Computed values

When V2C [Pbcn] is calculated with AM05, the longitudinal speed of sound is 8.56 km/s, the transverse speed of sound is 4.68 km/s and the Debye temperature is 707 K. As measured, VC0.5 (alloy, orthorhombic, Pbcn) has a Debye temperature of 490 K (calorimetric). When NbI5 [P-1] is calculated with PBE0, the calculated band gap is 2.4 eV. Experimentally, NbI5 (phase not stated) has a band gap of 1.0 eV. When kamiokite (Fe₂Mo₃O₈) is calculated with revTPSS, the magnetic moment is 0.0 μB per atom. We ran r2SCAN on tetragonal LaCoGe₃ [I4mm] and found that its formation energy is -0.6 eV per atom. When cotunnite-type ThS₂ is calculated with r2SCAN, the volume is 23 Å³ per atom. In experiments on ThS2 (Pnma), the volume is 22.29 Å³/atom (diffraction). We ran r²SCAN-L on ZrPt [Cmcm] and found that its lattice constant a is 3.453 Å, its lattice constant b is 10.412 Å and its lattice constant c is 4.300 Å. When tetragonal HfAu₂ [I4/mmm] is calculated with HSEsol, the formation energy is -0.6 eV per atom. When cubic NbRh₃ [Pm3̄m] is calculated with r²SCAN-L, the lattice constant a is 3.889 Å. Experiment gives it a = 3.865 Å (diffraction). When Pd2HfIn [Fm-3m] is calculated with PET-OMATPES (a learned potential that was trained on r²SCAN), at its own relaxed structure and not DFT's, the volume is 18 Å³ per atom. When perovskite KZnF₃ [Pm3̄m] is calculated with r2SCAN, the volume is 13 Å³ per atom. Experimentally, it has a volume of 13.29 Å³/atom (diffraction). When monoclinic NaLiHSiB₃O₈ [P2₁/c] is calculated with vdW-DF2, the elastic constant C33 is 130 GPa, the elastic constant C44 is 32.2 GPa and the elastic constant C66 is 29.2 GPa. We ran revPBE+D3 on vulcanite CuTe and found that its longitudinal speed of sound is 3.45 km/s, its transverse speed of sound is 1.99 km/s and its Debye temperature is 238 K. When tetragonal Mn₃Ta₂O₈ [I4₁/a] (at the r2SCAN+U geometry) is calculated with CAM-B3LYP, the calculated least direct gap is 6.98 eV. We ran vdW-DF3-opt2 on antifluorite Na₂Te and found that its volume is 32 Å³ per atom. As measured, Na2Te (Fm-3m) has a volume of 32.60 Å³/atom (diffraction). We ran vdW-DF3-opt2 on skutterudite RhSb₃ and found that its lattice constant a is 9.327 Å. Experiment gives RhSb3 (Im-3) a = 9.226 Å (skutterudite). We ran DD-RSH-CAM with spin-orbit coupling on tetragonal Cs₂Ag₂TiS₄ [P4₂/mcm] (geometry optimized at the r²SCAN+rVV10 level) and found that its calculated least direct gap is 3.94 eV. We ran vdW-DF2 on tetragonal BaWO₄ and found that its elastic constant C33 is 82.8 GPa, its elastic constant C44 is 27.8 GPa and its elastic constant C66 is 33.8 GPa. When chalcopyrite CuFeS₂ is calculated with revPBE+D3 (remark: D3 may have made this false; the same as without the splitting, since it is a metal in revPBE+D3), the highest phonon at Γ with LO-TO splitting is 398 cm⁻¹. We ran revTPSS on cubic InTe [Fm3̄m] and found that its TO phonon at Γ is 88.1 cm⁻¹. When beta-Bi₂Mo₂O₉ is calculated with optB88-vdW, the lattice constant a is 11.923 Å, the lattice constant b is 10.874 Å, the lattice constant c is 16.900 Å and the cell angle β is 134.66 degrees. We ran r²SCAN+rVV10 on rock salt NiO and found that its formation energy is -1.2 eV per atom. Measurements on NiO (Fm-3m) find a formation enthalpy of -244 kJ/mol, or -1.26 eV/atom (298 K). We ran r2SCAN on cubic perovskite BaIrO₃ and found that its volume is 13 Å³ per atom. Experiment gives it a volume of 13.79 Å³/atom (diffraction). We ran r²SCAN+D4 on cubic AlV₄S₈ [F4̄3m] and found that its spin moment of V is 1.15 μB. We ran PBE on cubic ErPdSb [F4̄3m] and found that its bulk modulus is 91 GPa. When orthorhombic InVO₄ is calculated with vdW-DF-cx, the calculated band gap is 3.1 eV. When BaHo2CuO5 [Pnma] is calculated with HSE06, the lattice constant a is 12.093 Å, the lattice constant b is 5.628 Å and the lattice constant c is 7.119 Å. Measurements on it find a = 12.182, b = 5.663, c = 7.134 Å (diffraction, on the paper's own axes). We ran PBE on vacancy-ordered double perovskite Cs₂TeI₆ and found that its volume is 49 Å³ per atom. We ran RPBE on zircon-type HoPO₄ and found that its elastic constant C33 is 338 GPa, its elastic constant C44 is 66.4 GPa and its elastic constant C66 is 19.6 GPa. When Ca2Mg5Si8O22(OH)2 [C2/m] is calculated with r²SCANh, the electronic permittivity is 2.57. When monoclinic Sn₂P₂Se₆ [P2₁/c] is calculated with AM05, the volume is 25 Å³ per atom. Experiment gives it a volume of 25.23 Å³/atom (diffraction). We ran r2SCAN on cristobalite-type BPO₄ and found that its volume is 10 Å³ per atom. Experiment gives BPO4 (I-4) a volume of 10.38 Å³/atom (diffraction). We ran MS2 on orthorhombic Ag₂SO₄ [Fddd] and found that its lattice constant a is 5.484 Å, its lattice constant b is 11.198 Å and its lattice constant c is 12.475 Å. Experiment gives Ag2SO4 (Fddd) a = 5.82 Å (oF56, on the paper's own axes).